Calculated properties

ZrAuIn (space group F-43m) was studied in hybrid DFT (HSE06), where its calculated E_gap equals 0.69 eV. Within hybrid DFT (HSE06), Cu2CdSiTeS3 (space group Cm) is found to have a calculated E_gap of 1.71 eV. Within HSE06+D3, LiMg2InTe4 (space group #121) is found to have a calculated E_gap of 2.72 eV. stannic oxide (space group #152) was studied in hybrid DFT (HSE06), where its calculated E_gap equals 3.46 eV. Measurements on SnO2 (P42/mnm) find a band gap of 3.5 eV (approximate). Within hybrid DFT (HSE06), tribarium silicate (space group #140) is found to have a calculated E_gap of 5.01 eV. Within DFT (r2SCAN), Sc2MnH6 (space group Fm-3m) is found to have a calculated E_gap of 0.00 eV. YNi5Ge3 (space group #62) was studied in DFT (r2SCAN), where its calculated E_gap equals 0.00 eV. Fe3Ni (space group #65) was studied in DFT (r2SCAN), where its calculated E_gap equals 0.00 eV. Within DFT (r2SCAN), Tl2SnO3 (space group #62) is found to have a calculated E_gap of 1.46 eV. Within r2SCANh, Sn2Sb2Te4S (space group #164) is found to have a calculated E_gap of 0.64 eV. Cu2SiO3 (space group #36) was studied in hybrid DFT (HSE06), where its calculated E_gap equals 2.97 eV. Within hybrid DFT (HSE06), Ga5N3S3 (space group #25) is found to have a calculated E_gap of 0.44 eV. Within DFT (r2SCAN), MnCoSn4 (space group #87) is found to have a calculated E_gap of 0.00 eV. Within r2SCAN+rVV10, Mg2CdTeSe2 (space group #36) is found to have a calculated E_gap of 2.45 eV. Within hybrid DFT (HSE06), diphosphorus triselenide (space group #14) is found to have a calculated E_gap of 2.48 eV. tetragonal hafnia was studied in an optimally tuned hybrid with spin-orbit coupling, where its calculated E_gap equals 7.00 eV. Experiment gives HfO2 (phase not stated) a band gap of 5.8 eV (approximate value). Al2SiO5 (space group #58) was studied in hybrid DFT (HSE06), where its calculated E_gap equals 6.83 eV. As measured, Al2SiO5 (Pnnm) has a band gap of 9.2 eV (andalusite, 300 K, normal-incidence specular reflectance). Sc4Ga4O11 (space group #1) was studied in hybrid DFT (HSE06), where its calculated E_gap equals 2.71 eV. strontium metaniobate (space group #60) was studied in hybrid DFT (HSE06), where its calculated E_gap equals 5.48 eV. As measured, SrNb2O6 (P21/c) has a band gap of 4.18 eV (powder, UV-vis diffuse reflectance absorption edge). Within hybrid DFT (HSE06), Hg2CdSe3 (space group #9) is found to have a calculated E_gap of 0.37 eV. Within hybrid DFT (HSE06), AgGa3As2Se2 (space group #115) is found to have a calculated E_gap of 1.00 eV. columbite magnesium niobate was studied in hybrid DFT (HSE06), where its calculated E_gap equals 5.30 eV. As measured, MgNb2O6 (Pbcn) has an optical gap of 4.2 eV (single crystal, 15 K, optical absorption edge). Ag2HgSiTe3Se (space group #1) was studied in hybrid DFT (HSE06), where its calculated E_gap equals 1.59 eV. BaSrCoN2 (space group #12) was studied in hybrid DFT (HSE06), where its calculated E_gap equals 1.51 eV.